First-principles data

Within DFT (LDA), orthorhombic CdSnTe2 (Cmmm) ([010]–[001] shear strain: +4.5%) is found to have a total energy per atom referenced to zero strain of 3.025 meV per atom and a shearing stress (τ) of 0.768 GPa.

Within rev-vdW-DF2, cubic Cs2AgYF6 (Fm-3m) (lattice fixed to that of Cs2NaYF6) is found to have a conduction-band effective mass of 0.46 m0.

cubic RuCoNi2 (F-43m) was studied in DFT-PBEsol, where its volume per atom equals 11.5 Å3/atom.

Within DFT-PBE, monoclinic MgZnO2 (Cm) is found to have a theoretical density of 5.101 g/cc, an average nearest-neighbor distance ⟨d_NN⟩ of 2.134 Å, a length of lattice vector a of 13.21 Å, a lattice parameter b of 3.042 Å, a unit-cell parameter c of 6.075 Å and a conventional-cell β of 103.3 deg.

GaSc4N5 (R-3m) was studied in DFT-PBEsol, where its theoretical density equals 4.919 g/cc, its average nearest-neighbor distance ⟨d_NN⟩ equals 2.203 Å, its length of lattice vector a equals 3.138 Å, its unit-cell parameter c equals 37.94 Å and its mean bond length between the Ga site and its 6 nearest neighbours equals 2.162 Å.

tetragonal Zn2SSe (P-4m2) was studied in HSE06@PBE, where its calculated energy gap equals 2.74 eV.

CdCl2 (P-4m2) was studied in HSE06@PBE, where its calculated direct band gap equals 4.230 eV. In experiments on CdCl2 (R-3m), the band gap is 6.4 eV (single crystal, near-normal-incidence reflectance).

Within PET-OMat-S (machine-learned potential), Ga8P5As3 (Pm) (+0.5% biaxial strain in the (100) plane) is found to have a total energy per atom referenced to zero strain of 0.539 meV per atom and an average in-plane normal stress (+ tensile, − compressive) of 0.761 GPa.

monoclinic LiNiO2 (C2/m) (biaxial ε_∥ = +1.5%, (100) plane) was studied in DFT-PBE, where its electronic density of states near the Fermi level (within about 0.2 eV) equals 0.297 states/eV per atom, its Fermi velocity averaged over the Fermi surface equals 1.471 10⁵ m/s, its spin polarisation of the electronic states near the Fermi level equals 99.72 % and its largest on-site spin moment equals 0.726 μB.

Within PET-OMat-S (machine-learned potential), β-brass (CuZn) (Pm-3m) is found to have a volume per atom of 13.0 Å3/atom. Experimentally, it has a volume of 12.77 Å³/atom (diffraction).

Within DFT-r2SCAN, cubic YOF (F-43m) is found to have a theoretical density of 5.277 g/cc, an average nearest-neighbor distance ⟨d_NN⟩ of 2.331 Å, a length of lattice vector a of 5.383 Å and a shortest Y nearest-neighbor distance of 2.331 Å. Experimentally, YOF (phase not stated) has a density of 5.18 g/cm³.

trigonal Cd3Se2Te (P3m1) (biaxial ε_∥ = +3%, (0001) plane) was studied in bond-order (force field), where its volume per atom equals 30.6 Å3/atom.

Within revTPSS, Ni2In-type Mg2Sn (P6_3/mmc) (remark: doubtful) is found to have an electronic density of states near the Fermi level (within about 0.2 eV) of 0.347 states/eV per atom.

trigonal Sc3InAl2N6 (P3m1) was studied in HSEsol, where its calculated direct band gap equals 2.465 eV.

Within PBE0@PBE, rhombohedral Li16Sb2N8O (R-3) is found to have a calculated direct band gap of 4.248 eV.

monoclinic W2S3Se (Cm) (biaxial ε_∥ = -2%, (100) plane) was studied in PBE+D3(BJ), where its length of lattice vector a equals 12.54 Å, its lattice parameter b equals 3.124 Å, its unit-cell parameter c equals 5.405 Å, its theoretical density equals 8.601 g/cc, its average nearest-neighbor distance ⟨d_NN⟩ equals 2.416 Å and its smallest first-neighbour distance of sulfur equals 2.392 Å.

Within DFT-PBEsol, tetragonal MgTa2O6 (P4_2/mnm) (remark: without LO-TO splitting) is found to have a highest phonon wavenumber at q = 0 (without LO–TO splitting) of 878 1/cm.

Within rSCAN, half-Heusler TiFeSb (remark: doubtful) is found to have a magnetic moment per atom of 0.33 Bohr magnetons per atom.

trigonal InGaB2N4 (P3m1) was studied in DFT-PBEsol, where its volume per atom equals 9.4 Å3/atom.

Within PBE+U, Cu5MnO4 (Aea2) is found to have a magnetic moment per atom of 0.41 Bohr magnetons per atom.

BaCl2 (P-62m) was studied in DFT (LDA), where its shear modulus (VRH average) equals 17.93 GPa, its Hill Young's modulus E_H equals 47.52 GPa, its second-order elastic constant C11 equals 70.22 GPa, its second-order elastic constant C12 equals 37.06 GPa and its second-order elastic constant C13 equals 32.84 GPa.

Within PBE+D3(BJ), tetragonal Na5SbF2 (P4/mmm) (P = 12 GPa) is found to have an electronic density of states near the Fermi level (within about 0.2 eV) of 0.255 states/eV per atom.

Within PET-MAD-S 1.6 (machine-learned potential), monoclinic TiPt3Si4 (Pm) is found to have a shear modulus (VRH average) of 62.76 GPa, a Hill Young's modulus E_H of 165.5 GPa, a Voigt-Reuss-Hill Poisson ratio ν_VRH of 0.319, a longitudinal wave speed c_L in a polycrystal of 4.814 km s⁻¹, a polycrystalline transverse sound velocity of 2.484 km s⁻¹ and a Debye characteristic temperature from elastic data of 334.2 K.

Within DFT-r2SCAN, orthorhombic Mg2CrAs2O9 (Iba2) is found to have a largest on-site spin moment of 2.090 μB.

monoclinic Sn2Ge2Se3Te (Pm) ([010]–[001] shear strain: +1.12%) was studied in rev-vdW-DF2, where its average nearest-neighbor distance ⟨d_NN⟩ equals 2.686 Å, its smallest first-neighbour distance of tellurium equals 2.770 Å and its largest Te–ligand distance in the first coordination shell equals 2.957 Å.

Within DFT-PBE, monoclinic Y6TaNbO14 (C2/m) is found to have a reciprocal of the direction-averaged inverse hole effective mass of 1.756 m0.

Within PET-OMAD-S (machine-learned potential), hexagonal Be (P6_3/mmc) (+1.6% (0001) biaxial strain, out-of-plane dimension fixed) (remark: without LO-TO splitting) is found to have a highest phonon wavenumber at q = 0 (without LO–TO splitting) of 681 1/cm.

trigonal Sn3S4Se2 (P3m1) was studied in DFT (LDA) (remark: doubtful: it includes the strain energy of another functional's geometry), where its formation energy equals -0.44 eV per atom.

tetragonal Nb3Si was studied in r²SCAN+SOC (remark: doubtful: it includes the strain energy of another functional's geometry), where its formation energy equals -0.48 eV per atom.

Within DFT-PBE, orthorhombic CuGaAsCl (I2_12_12_1) (biaxial ε_∥ = -1.6%, (100) plane) is found to have a volume per atom of 22.8 Å3/atom.

rhombohedral CdSnO3 (R32) (biaxial ε_∥ = +1.5%, (11-20) plane) was studied in DFT-PBE, where its volume per atom equals 13.5 Å3/atom.

Within DFT-PBE, monoclinic Ga2B3N3P2 (Cm) (P = 15 GPa) is found to have a volume per atom of 9.7 Å3/atom.